DFT results

Q: What does r2SCAN give for tetragonal LiYF₄ in P4/nbm?
A: The atomic volume is 11.7 Å3/atom.
When LiYF4 (I41/a) is measured, the volume is 11.93 Å³/atom (diffraction).

Task: estimate the r2SCAN result for triclinic CuW₃S₄ in P1̄ (spin polarisation off).
Answer: atomic volume 17.1 Å3/atom

Q: What does r2SCAN give for YZrNi2 in Pmmn?
A: The atomic volume is 18.3 Å3/atom.

Task: estimate the r2SCAN result for orthorhombic Rh₂Sb in Pnma.
Answer: atomic volume 16.1 Å3/atom
In experiments on Rh2Sb (Pnma), the volume is 15.89 Å³/atom (diffraction).